TaW7 (No. 65) by EAM (force field) -> lowest optical phonon at the zone centre (negative if imaginary) 45.40 cm⁻¹
hcp Cu, under 4.5 GPa pressure by LDA -> density of states within about 0.2 eV of the Fermi level 0.308 states/eV per atom, mean Fermi velocity 9.982 10⁵ m/s
NbP (P63/mmc) by r2SCAN (remark: doubtful) -> mean Fermi velocity 3.029 10⁵ m/s
YHfZr3AlN2 (No. 156) by SevenNet-0 (machine-learned potential) (remark: without LO-TO splitting) -> top optical phonon 436 cm-1
GaSb (No. 71) by PBEsol -> volume 22.7 Å³/atom
AlGaO3 (No. 62) by HSE03 -> calculated band gap 4.32 eV; vs lab value: AlGaO3 (alloy, R-3c): band gap 6.45 eV (film, XPS energy-loss onset)
ordered MoS0.5Se1.5 (No. 164), biaxially strained by -0.75% in the (0001) plane by LDA -> volume 18.8 Å³/atom
CoPt (Pm-3m) by vdW-DF-C09 -> energy of formation 0.12 eV/atom; vs lab value: CoPt (P4/mmm): formation enthalpy -25 kJ/mol (thermochemical compilation)
Pb2ZrGeN4 (No. 8), biaxially strained by -1% in the (100) plane by PBEsol -> longest distance from N to its first shell of neighbours 2.314 Å, strain normal to the (100) plane 0.956 %
rhombohedral perovskite LaCrO3 by HSE06 -> calculated smallest direct gap 4.421 eV, largest spin moment on one atom 2.830 μB; vs lab value: LaCrO3 (Pnma): band gap 3.21 eV (powder), ordered moment 2.45 μB (for Cr, 4.2 K)
Hg2AsI (R3m), -1.6% biaxial strain in the (0001) plane by PET-MAD-S 1.6 (machine-learned potential) -> energy relative to the unstrained cell 4.614 meV/atom, mean in-plane stress, positive in tension -1.365 GPa
La2Ni8ZnGa (No. 187) by LDA -> energy of formation -0.38 eV/atom
Rb2TaNbO6 (No. 123) by r2SCAN -> shear modulus (Hill average) 132.9 GPa, Young's modulus (Hill average) 325.8 GPa, elastic constant C11 417.2 GPa, elastic constant C12 88.57 GPa, elastic constant C13 88.46 GPa
Ga3Te4 (Fd-3m) by PBEsol -> density of states within about 0.4 eV of the Fermi level 0.305 states/eV per atom, shear modulus (Hill average) 10.65 GPa, Young's modulus (Hill average) 29.78 GPa, elastic constant C11 53.22 GPa, elastic constant C12 46.79 GPa, elastic constant C44 22.32 GPa
Ag2NiSn (No. 25), biaxially strained by +3% in the (001) plane by PBEsol -> longest distance from Ni to its first shell of neighbours 3.092 Å, strain normal to the (001) plane -3.849 %
PbCdSeTe (No. 160) by PBE+D3(BJ) (remark: without LO-TO splitting) -> top optical phonon 176 cm-1
Pa (I4/mmm) by r2SCAN+SOC -> volume 24.7 Å³/atom; vs lab value: volume 24.94 Å³/atom (diffraction)
Hf3NbO8 (No. 115), biaxially strained by +2% in the (001) plane by PET-OMat-S (machine-learned potential) -> volume 11.5 Å³/atom
NaI (Fm-3m) by HSE06@PBE -> calculated band gap 4.57 eV; vs lab value: band gap 5.9 eV (300 K, Tl-activated scintillator)
ordered NiSi0.75Ge0.25 (No. 6) by LDA -> density of states within about 0.2 eV of the Fermi level 0.300 states/eV per atom
HfSSe, atomically thin sheet, biaxial in-plane strain ε = -0.5% by PET-MAD-S 1.6 (machine-learned potential) -> lowest optical phonon at the zone centre (negative if imaginary) 116.6 cm⁻¹
SrCaVO4 (No. 107), -1.6% [001] uniaxial strain by PBEsol -> density of states within about 0.2 eV of the Fermi level 0.345 states/eV per atom, spin polarisation near the Fermi level 81.87 %, largest spin moment on one atom 0.543 μB, energy relative to the unstrained cell 2.280 meV/atom, uniaxial stress, positive in tension -3.201 GPa
Zn2SnSiO6 (No. 146), biaxially strained by -1.2% in the (0001) plane by mBJ (remark: doubtful) -> hole mass (harmonic mean over directions) 2.250 m_e
BaSiF6 (P2/m), on the lattice of BaTiF6 by PBE -> calculated band gap 1.55 eV